First-principles data

Compound  Symmetry  System  Method  Remark  Result  measured
Co3FeMn4V4Ti4  I4mm  -  DFT (PBEsol)  -  density ρ 7.345 g/cm³; average nearest-neighbor distance ⟨d_NN⟩ 2.473 Å; cell length a 5.773 Å; c 11.50 Å; mean nearest-neighbour (NN) distance of iron for a coordination number of 14 2.666 Å; mean nearest-neighbour (NN) distance of cobalt for a coordination number of 14 2.670 Å  -
HfTiCl8  P2  Zr substituting for Ti, 1 in 4  PET-OMat-S+D3(BJ) (machine-learned potential)  -  substitutional energy -1.33 eV  -
hexagonal GaP(10-10)  -  6.7 Å film  DFT-LDA  -  valence band maximum below the vacuum level 5.51 eV  GaP (F-43m): ionisation energy 6.01 eV
Ti3CN2(001)  Immm  9.0 Å film  DFT (PBEsol)  -  average nearest-neighbor distance ⟨d_NN⟩ 2.055 Å; film thickness t from the outermost nuclear positions 7.402 Å; minimum interatomic distance 2.011 Å  -
Lu2Y2SO5  C2  -  DFT (PBE)  -  energy relative to the composition-weighted average of YLuO3 and YLuS3 in their R32 forms 78.72 meV per atom  -
WMoSe4  P-3m1  -  vdW-DF-C09  -  computed maximum gap around the Fermi energy 0.894 eV; computed energy gap between occupied and unoccupied states 0.894 eV  Mo0.5W0.5Se2 (monolayer, P63/mmc): optical gap 1.57 eV (monolayer, 300 K, photoluminescence)
SnZnO3(001)  C2/m  17.7 Å film  DFT (PBEsol)  -  conduction band minimum below the vacuum level 6.41 eV  -
Ge2SSe  -  nanosheet  DFT (PBEsol)  -  conduction band minimum below the vacuum level 3.45 eV  -
GeSi3(100)  Fmm2  5.8 Å film, hydrogen-capped  DFT (PBEsol)  -  nucleus-to-nucleus film thickness excluding hydrogen atoms 3.880 Å; minimum pair distance r_min (H atoms omitted) 2.333 Å  -
WIn2O6(001)  P42/mnm  9.6 Å film  DFT (PBE)  -  conduction band minimum below the vacuum level 3.53 eV  -
Pd2Rh  -  slab cut parallel to the (0001) plane, about 14 Å thick ({111} on the underlying cubic axes)  DFT (PBEsol)  -  electronic density of states near the Fermi level (within about 0.2 eV) 2.148 states/eV per atom  -
CdPbS2  P4/mmm  -  DFT (PBE)  -  electronic density of states near the Fermi level (within about 0.4 eV) 0.134 states/eV per atom  -
theta-CuAl2(100)  I4/mcm  12.1 Å film  EAM (force field)  -  surface energy per unit area 1.31 J m⁻²  -
AgCo(11-20)  R-3m  5.4 Å film  DFT (PBE)  -  electronic density of states near the Fermi level (within about 0.2 eV) 1.200 states/eV per atom; spin polarisation in the vicinity of the Fermi level -71.39 %; largest local spin magnetic moment μ_spin 1.887 μ_B  -
K9Te3H2F  P-3m1  -  PET-MAD-S 1.6 (machine-learned potential)  -  compression modulus 19 GPa  -
Ti4CN3  C2/m  -  DFT-LDA  -  mean atomic volume 9.2 Å^3/atom  -
TaYO4(100)  P21  5.2 Å film  DFT (PBE)  -  conduction band minimum below the vacuum level 3.73 eV  -
monoclinic WZnO4(010)  -  17.5 Å film  vdW-DF-cx  -  conduction band minimum below the vacuum level 4.27 eV  -
Cu4Zr3Si2  P-62m  -  SevenNet-l3i5 (machine-learned potential)  -  E_form -0.53 eV atom⁻¹  -
T2-Al2MgC2  P-3m1  substitutional tin on the aluminum site, 1 in 12  DFT (PBE)  doubtful: it includes the strain energy of another functional's geometry  substitutional energy 4.09 eV  -
willemite-II Si3N4  -  -  r2SCAN meta-GGA  -  computed maximum gap around the Fermi energy 4.762 eV; computed energy gap between occupied and unoccupied states 4.762 eV  Si3N4 (amorphous): band gap 5.0 eV (298 K)
cubic SbNa3  Fm-3m  (110) surface, 10.7 Å film  r2SCAN+D3(BJ)  -  computed E_g^dir 0.675 eV  SbNa3 (hexagonal, P63/mmc): band gap 1.1 eV (n-type photocathode)
InS  P-6m2  neutral indium vacancy (site 2 of 2), under +3% of biaxial strain in the (0001) plane, 32-atom cell, In-rich  PBE+D3  doubtful: it includes the strain energy of another functional's geometry  defect formation energy 2.81 eV  -
rock-salt LaSb(001)  Fm-3m  9.8 Å film  rev-vdW-DF2  doubtful  work function φ 3.81 eV  -
LiCl  -  slab cut parallel to the (110) plane, about 7 Å thick, with Ag for the outermost Li  DFT (PBEsol)  -  computed E_g^dir 2.304 eV  -
GaNbO4  Pmc21  -  PBE0@PBE  -  computed maximum gap around the Fermi energy 5.067 eV; computed energy gap between occupied and unoccupied states 5.067 eV  -
AuAgK4SbAs  Cm  -  mBJ  -  computed bandgap energy 1.83 eV  -
AlGaN2  P3m1  neutral gallium interstitial, 32-atom cell  DFT (PBEsol)  doubtful: the moment doesn't fit the electron count, so bands are partly filled on this k-mesh  total magnetic moment per cell 0.826 μ_B; largest local spin magnetic moment μ_spin 0.143 μ_B  -
Na3Y2InS6  C2/m  -  DFT (PBEsol)  -  compression modulus 49 GPa  -
TiZrSi4(010)  Amm2  5.4 Å film  DFT-LDA  doubtful: it includes the strain energy of another functional's geometry  surface energy per unit area 2.37 J m⁻²  -
TiHfGe2Si2  C2  -  PET-OMat-S (machine-learned potential)  -  compression modulus 121 GPa  -
GeC7  P-43m  -  DFT (PBE)  -  mean atomic volume 7.2 Å^3/atom  -